Calculated properties

Calculations on NiAl2O4 (space group Pnma) with r²SCAN+U yield a mean atomic volume of 9 A^3/atom.

With r2SCAN, we obtain for rhombohedral Li6Cu7 (space group R-3m) a mean atomic volume of 14 A^3/atom.

Calculations on tetragonal AgAlSnSe4 (space group I-4) with HSE06+D3 yield a mean atomic volume of 26 A^3/atom.

With HSE06, we obtain for trigonal LaMnSbO6 (space group P312) a mean atomic volume of 13 A^3/atom.

Calculations on CaZn (space group Pm-3m) with r²SCAN+rVV10 yield a mean atomic volume of 24 A^3/atom.

With r2SCAN, we obtain for orthorhombic Sr3Fe2O5 (space group Immm) a mean atomic volume of 14 A^3/atom.

Calculations on tetragonal La4PbSb2 (space group I-42d) with r²SCAN+rVV10 yield a mean atomic volume of 33 A^3/atom.

Calculations on alpha-Ti (space group P63/mmc) with r2SCAN yield a mean atomic volume of 17 A^3/atom. In experiments on it, the volume is 17.64 Å³/atom (diffraction).

With r2SCAN, we obtain for rhombohedral V7Mo (space group R-3m) a mean atomic volume of 14 A^3/atom.

Calculations on tetragonal Ca27CrO9(O2)22 (space group I4mm) with r2SCAN yield a mean atomic volume of 13 A^3/atom.

Calculations on Ba2CuO2Cl (space group R-3m) with r²SCAN+rVV10 yield a mean atomic volume of 25 A^3/atom. As measured, Ba2CuO2Cl (R-3m) has a volume of 24.99 Å³/atom (diffraction).

Calculations on alpha-MnMoO4 with r²SCAN+rVV10 yield a mean atomic volume of 14 A^3/atom. When it is measured, the volume is 14.23 Å³/atom (diffraction).

Calculations on AgVI3 (space group R-3) with r²SCAN+U+rVV10 yield a mean atomic volume of 32 A^3/atom.

Calculations on monoclinic K2Cr2O7 (space group C2/c) with r2SCAN yield a mean atomic volume of 16 A^3/atom. In experiments on it, the volume is 16.30 Å³/atom (293 K, diffraction).

With r²SCAN+rVV10, we obtain for monoclinic ordered HfSe1.5S1.5 (space group Pm) a mean atomic volume of 22 A^3/atom.

With r2SCAN, we obtain for orthorhombic CuMgO2 (space group Cmme) a mean atomic volume of 9 A^3/atom.

With HSE06, we obtain for SrAg2SnS4 (space group I222) a mean atomic volume of 24 A^3/atom.

With r2SCAN, we obtain for cubic Fe3Ni12Ge (space group Im-3m) a mean atomic volume of 11 A^3/atom.

Calculations on hexagonal TiCoGe (space group P-62m) with r2SCAN yield a mean atomic volume of 14 A^3/atom.

With r2SCAN, we obtain for tetragonal Zr3SiO8 (space group I-42m) a mean atomic volume of 11 A^3/atom.

With r2SCAN, we obtain for orthorhombic HfGa (space group Pbcm) a mean atomic volume of 18 A^3/atom. Experimentally, HfGa (Pbcm) has a volume of 18.35 Å³/atom (diffraction).

Calculations on orthorhombic Y2Cu3Al5 (space group Ibam) with r2SCAN yield a mean atomic volume of 18 A^3/atom.

With r²SCAN+U, we obtain for monoclinic Bi16ZnNi7O48 (space group C2/m) a mean atomic volume of 13 A^3/atom.

With r²SCANh, we obtain for tetragonal Ag8Cd16Al7SbS32 (space group I-42m) a mean atomic volume of 24 A^3/atom.

With PBE0, we obtain for triclinic Zr7Mo(P2O7)8 (space group P-1) a mean atomic volume of 15 A^3/atom.

Calculations on tetragonal Ti3FeAs2 (space group P-4m2) with r2SCAN yield a mean atomic volume of 15 A^3/atom.

With HSE06+D3, we obtain for CdGaAlTe4 (space group I-4) a mean atomic volume of 31 A^3/atom.

Calculations on CaNiRuGe2 (space group I-4m2) with r2SCAN yield a mean atomic volume of 17 A^3/atom.

Calculations on rhombohedral Co4GaGe3 (space group R3) with OFR2 yield a mean atomic volume of 12 A^3/atom.

Calculations on monoclinic CuAlTeSe (space group Cc) with r2SCAN yield a mean atomic volume of 24 A^3/atom.

With r2SCAN, we obtain for orthorhombic ScInTe3 (space group Cmc21) a mean atomic volume of 34 A^3/atom.

Calculations on tetragonal ordered In0.5Ga0.5N (space group I-42d) with HSE06 yield a mean atomic volume of 13 A^3/atom.